First-principles data

cubic FeBaO$_{3}$ in Pm-3m by optPBE-vdW → magnetic moment per atom 0.70 μB/atom; vs measured: saturation moment per atom = 0.7 μB (cubic perovskite, powder, in a saturating field, magnetisation)
Zn$_{3}$Co in I4/mmm, in the CoNi$_{3}$ lattice by DFT-LDA → magnetic moment per atom 0.00 μB/atom
Ni$_{2}$Fe$_{5}$Mn in I4/mmm by SOGGA → magnetic moment per atom 2.09 μB/atom
NiK$_{3}$O$_{2}$ in P4$_{2}$/mnm, -2% (110) biaxial strain by HSE06 hybrid DFT → magnetic moment per atom 0.17 μB/atom
NiK$_{2}$Br$_{4}$ in I4/mmm by DFT-LDA → magnetic moment per atom 0.06 μB/atom
Ag$_{3}$Co$_{4}$ in R-3m, in the Co$_{4}$Cu$_{3}$ lattice by DFT (PBEsol) → magnetic moment per atom 0.85 μB/atom
Au$_{6}$Pd$_{2}$Cr in C2/m by DFT (PBEsol) → magnetic moment per atom 0.43 μB/atom
WV3O8 in Immm by HSE06 hybrid DFT → magnetic moment per atom 0.42 μB/atom
In$_{3}$Co$_{2}$Ag$_{4}$Au$_{3}$ in P3m1 by DFT (PBEsol) → magnetic moment per atom 0.26 μB/atom
Sr3IrO6 in Fm-3m, on the lattice of Ba3IrO6 by r2SCAN-L → magnetic moment per atom 0.30 μB/atom
Au$_{4}$V in C2/m, (100) in-plane biaxial strain of +3%, no out-of-plane cell relaxation by DFT-LDA → magnetic moment per atom 0.00 μB/atom; vs measured: unstrained Au4V (I4/m): saturation moment per atom = 0.2 μB (0 K, approximate value, ordered alloy)
WMnLaO$_{6}$ in Cc by r2SCAN meta-GGA → magnetic moment per atom 0.44 μB/atom
CoMnB$_{2}$ in Pmc2$_{1}$, under 6 GPa pressure by HSE06 hybrid DFT (remark: doubtful: the cell isn't fully relaxed) → magnetic moment per atom 1.16 μB/atom; vs measured: Co0.5Mn0.5B (alloy, Pnma) at ambient pressure: saturation moment per atom = 0.4245 μB (VSM)
RuNi3Cu4 in P-4m2 by r2SCAN meta-GGA → magnetic moment per atom 0.48 μB/atom
HfVSeTe3 in Pm by rVV10 → magnetic moment per atom 0.22 μB/atom
Ti4NbCo5 in P4/mmm, -0.8% biaxial strain in the (100) plane by DFT (PBEsol) (remark: doubtful) → magnetic moment per atom 0.00 μB/atom
Pd$_{3}$Co in Cmmm by MS0 (remark: doubtful: the cell isn't fully relaxed) → magnetic moment per atom 0.81 μB/atom; vs measured: Pd3Co (alloy, Fm-3m): saturation moment per atom = 0.85 μB (magnetic induction)
MoHf$_{2}$Se$_{6}$ in C2/m by HSE06 hybrid DFT → magnetic moment per atom 0.22 μB/atom
ReU$_{3}$O$_{12}$ in Im-3m by LDA+U → magnetic moment per atom 0.06 μB/atom
Ti$_{2}$NiNaF$_{11}$ in C2/m by PBE+U → magnetic moment per atom 0.13 μB/atom
Ce2CuO4 in I4/mmm, tetragonal by r2SCAN meta-GGA → magnetic moment per atom 0.20 μB/atom
WZn$_{2}$MnO$_{6}$ in P1, FM configuration by PBEsol+U → magnetic moment per atom 0.50 μB/atom
Ga$_{2}$ZnCo$_{9}$ in P4/mmm, under 4 GPa pressure by GAM → magnetic moment per atom 1.14 μB/atom
RuMnCl$_{6}$ in C2/m, in the MnRuBr$_{6}$ lattice by rev-vdW-DF2 → magnetic moment per atom 0.78 μB/atom
PbPtDy in F-43m by DFT-LDA (remark: not the ground state) → magnetic moment per atom 1.69 μB/atom
PbCoIrMn in F-43m, in the MnIrCoGe lattice by r2SCAN meta-GGA → magnetic moment per atom 1.27 μB/atom
Ni$_{3}$Co$_{4}$Fe$_{3}$ in P3m1 by DFT (PBEsol) (remark: doubtful) → magnetic moment per atom 0.87 μB/atom
Fe$_{2}$Sr$_{3}$O$_{4}$Cl$_{2}$ in I4/mmm by HSE06 hybrid DFT → magnetic moment per atom 0.73 μB/atom
pyrochlore V$_{2}$Lu$_{2}$O$_{7}$ by DFT (PBEsol) → magnetic moment per atom 0.18 μB/atom; vs measured: saturation moment per atom = 0.169 μB (pyrochlore, 4.2 K)
In$_{5}$Cu$_{3}$Co$_{2}$ in P3m1, under 16 GPa pressure by DFT (PBEsol) (remark: doubtful: the run may have ended in a false, metastable or unconverged electronic or spin state) → magnetic moment per atom 0.08 μB/atom
AlCo$_{3}$Ti$_{2}$ in Cmmm by SOGGA → magnetic moment per atom 0.31 μB/atom
Ni, under uniaxial strain of +1.5% in the [111] direction, other dimensions fixed by DFT (PBEsol) → magnetic moment per atom 0.61 μB/atom; vs measured: unstrained Ni (Fm-3m): saturation moment per atom = 0.606 μB (extrapolated to 0 K)